Q: What does DFT (LDA) give for SrRu2O6 (space group P-31m) (+1.5% shear strain between [1-100] and [0001])?
A: The calculated band gap is 0.00 eV.
In the lab, unstrained SrRu2O6 (P-31m) shows a band gap of 0.4 eV (single crystal, 10 K, Ru L3 RIXS).

Q: What does hybrid DFT (HSE06) give for Sc4Rh4Te3S (space group P-43m)?
A: The calculated band gap is 0.63 eV.

Task: estimate the optB88-vdW result for In2Sb2S3Se3 (space group R3m) ((0001)-plane biaxial strain: +2%, cell clamped out of plane).
Answer: calculated band gap 0.82 eV

Q: What does DFT (r2SCAN) give for In4P3Te (space group Pm-3m)?
A: The calculated band gap is 0.00 eV.

Task: estimate the PBE0-1/3 result for As2SSe2 (space group R-3m) (-2.25% equibiaxial strain in (0001)).
Answer: calculated band gap 1.83 eV
Experimentally, unstrained As2SSe2 (amorphous) has an optical gap of 1.94 eV.

Q: What does rev-vdW-DF2 give for zirconium diselenide (space group R-3m) (at 1 GPa) (remark: doubtful: the gap is so narrow that the bands may be crossed or inverted)?
A: The calculated band gap is 0.02 eV.
Measurements on ZrSe2 (P-3m1) at ambient pressure find a band gap of 1.18 eV.

Q: What does evGW0@PBEsol give for K2Mg2AsP (space group P21/m) (2 + 2 superlattice)?
A: The calculated band gap is 2.32 eV.

Task: estimate the hybrid DFT (HSE06) result for Ti3TaO7 (space group C2221).
Answer: calculated band gap 0.00 eV

Task: estimate the hybrid DFT (HSE06) result for Pb2ClF5 (space group I4mm).
Answer: calculated band gap 3.33 eV

Q: What does r2SCAN+D3(BJ)-ATM give for Sc2AsPO6 (space group R3m)?
A: The calculated band gap is 3.96 eV.

Q: What does vdW-DF3-opt1 give for Ti2Nb4C3 (space group P-3m1)?
A: The calculated band gap is 0.00 eV.

Task: estimate the PBEsol+DMFT result for TiFe4Pd (space group F-43m).
Answer: calculated band gap 0.00 eV

Task: estimate the r2SCAN+SOC result for BaMg2Cu2 (space group I4/mmm) (-0.75% uniaxial strain along [001]).
Answer: calculated band gap 0.00 eV

Task: estimate the hybrid DFT (HSE06) result for FrGaO2 (space group I-42d) (fixed FrInO2 cell) (remark: doubtful).
Answer: calculated band gap 3.16 eV

Task: estimate the HISS result for Sc2CuO4 (space group P4/ncc) (remark: not the ground state).
Answer: calculated band gap 3.56 eV

Task: estimate the r2SCAN+SOC result for α-chromia (remark: not the ground state).
Answer: calculated band gap 2.02 eV
In experiments on it, the band gap is 3.5 eV (eskolaite).